- Sr2CdGeN (space group #11): HSE12s computed VBM–CBM gap 0.00 eV
- Ba2Pd3O5 (space group #65): GGA-PBEsol computed VBM–CBM gap 0.00 eV
- RbFeCl3 (space group #221): DFT-LDA (remark: doubtful: it includes the strain energy of another functional's geometry) ΔHf -1.35 eV atom⁻¹
- MoFe3B4 (space group #9): MACE-MPA-0 (machine-learned potential) bulk modulus B 244 GPa
- Rh2VAl (space group #225): DFT-LDA computed VBM–CBM gap 0.00 eV
- monoclinic scandium oxyfluoride (space group #14), +1% biaxial strain in the (001) plane: optB86b-vdW computed VBM–CBM gap 4.41 eV
- BaNiS3 (space group #194), on the lattice of BaPdS3: HSE computed lowest direct band-gap energy E_dir 0.878 eV
- W6IrRh (space group #200): HSE ΔHf 0.06 eV atom⁻¹
- ZnHg3STe3 (space group R3m): SevenNet-0 (machine-learned potential) G_Hill 8.74 GPa, VRH Young's modulus 24.29 GPa, second-order elastic constant C11 48.60 GPa, second-order elastic constant C12 29.23 GPa, second-order elastic constant C13 28.83 GPa, second-order elastic constant C33 61.19 GPa
- SrPtH4 (space group Immm), +2.25% shear strain between [001] and [100]: HISS computed lowest direct band-gap energy E_dir 3.316 eV, harmonic mean of the directional hole effective masses 0.572 m_0, energy difference ΔE with respect to the unstrained lattice 0.223 meV/atom, shearing stress 0.258 GPa
- thortveitite (scandium disilicate), at 7.5 GPa: r²SCAN volume 11.1 A^3/atom [experiment: Sc2Si2O7 (C2/m) at ambient pressure: volume 11.47 Å³/atom (diffraction)]
- Ti2CrSi6 (space group #21): GGA-PBEsol near-Fermi-level density of states (DOS, window half-width ≈ 0.2 eV) 0.357 states/eV per atom
- AlB2-type HfB2 (space group P6/mmm), +3% uniaxial strain along [0001], other dimensions held: r²SCAN near-Fermi-level density of states (DOS, window half-width ≈ 0.2 eV) 0.098 states/eV per atom, energy difference ΔE with respect to the unstrained lattice 12.29 meV/atom, σ (uniaxial, tension positive) 13.19 GPa
- PtNi (space group #59), +2% uniaxial strain along [001]: optPBE-vdW orbital contribution to the magnetic moment of the most magnetic element 0.029 μ_B, energy difference ΔE with respect to the unstrained lattice 2.667 meV/atom, σ (uniaxial, tension positive) 2.634 GPa
- Cu2Cr3NbS8 (space group #166): DFT-LDA near-Fermi-level density of states (DOS, window half-width ≈ 0.4 eV) 0.427 states/eV per atom, electron spin polarization in an energy window around EF 29.96 %, maximum spin magnetic moment on a single atom 2.685 μ_B
- Nb6MoCo5 (space group #71): GGA-PBEsol near-Fermi-level density of states (DOS, window half-width ≈ 0.4 eV) 1.014 states/eV per atom, electron spin polarization in an energy window around EF 5.06 %, maximum spin magnetic moment on a single atom 1.344 μ_B